Simulation summary

Formula	Symmetry	System	Functional	Remark	Total magnetic moment per atom [μB/atom]	measured
PdNi	P-6m2	+1.5% biaxial strain in the (10-10) plane	SCAN	doubtful: the cells may be in different spin or electronic states, so their differences needn't come from the stated change	0.62	-
CaCr7O12	Im-3	-	PBE+U	-	1.00	-
Hf3V2N5	R-3m	+3% uniaxial strain along [0001]	PBE	doubtful	0.00	-
CoNiAl	Cm, #8	+2% biaxial strain in the (001) plane, other dimensions held	LDA	-	0.20	-
MoVS4	P-6m2, #187	+2% uniaxial strain along [1-100]	LDA	-	0.02	-
silver chromium disulfide (AgCrS2)	P-3m1, #164	-	PBEsol+U	-	0.75	-
CoNi4Cu5	P-6m2, #187	-3% biaxial strain in the (0001) plane	AM05	-	0.16	-
Mn3GaN	Pm-3m	-	PBE	-	0.58	-
Sr2FeCoO6	Fm-3m, #225	-	PBEsol	-	0.58	SrFe0.5Co0.5O3 (alloy, Pm-3m): saturation moment per atom = 0.604 μB
K4Ni7Ge2	R-3m, #166	-	PBE	-	0.15	-
NiAs-type chromium antimonide	-	-	LDA (VWN)	-	1.26	-
InAsNi2O6	R3, #146	-	HSEsol	-	0.00	-
IrCoAl2	P4/mmm, #123	+1.2% uniaxial strain along [001]	PBE	-	0.06	-
VTaO4	I41md, #109	-	LDA	-	0.33	-
farringtonite-type Co3P2O8	-	-	PBE+U	-	0.23	-
TiCl3	P-31m	-	PBE+D3(BJ)	-	0.25	-
V4CrN5	I4/m, #87	-	LAK	-	0.36	-
SrNiSi2O6	C2/c, #15	on the lattice of CaNiSi2O6	PBEsol	-	0.20	-
CrVS4	P-6m2	-	r2SCAN	-	0.16	-
Hf2CoNiSi2	R3m, #160	+1% uniaxial strain along [0001], other dimensions held	LDA	-	0.00	-
Ti3VO8	C2/m, #12	-	r2SCAN	-	0.08	-
Bh CoPt	P-6m2, #187	at 2 GPa	LDA	-	1.08	CoPt (tetragonal, P4/mmm) at ambient pressure: saturation moment per atom = 1.18 μB
RuCuCo	Imm2	on the lattice of RuIrCo	r2SCAN	-	1.15	-
Fe2PtNi	Cmmm, #65	-3% uniaxial strain along [001], other dimensions held	PBE	-	1.59	-
Ge2MoCrTe6	-	ultrathin sheet, +2% uniaxial strain in its plane, at right angles to a shortest lattice vector, other dimensions held	HSE06	-	0.60	-
CrNiSe2	P-3m1	-	HSEsol	-	0.50	-
Co3Ga2Sn2	Cm	-	PBE	-	0.31	-
ordered CoGe0.5Si0.5	P4/mmm, #123	at 8 GPa	PBE	-	0.23	-
TiV3O8	C2/m	+1.5% shear strain between [100] and [010]	MS2	-	0.25	-
Sr2RuPbO6	I4/m, #87	-	PBEsol	-	0.23	-
Fe3Co3Cd2C2	P4mm, #99	-	PBE	-	0.55	-
CuCr2S2Te2	Cm, #8	-2.25% biaxial strain in the (100) plane	HSE06	-	0.80	-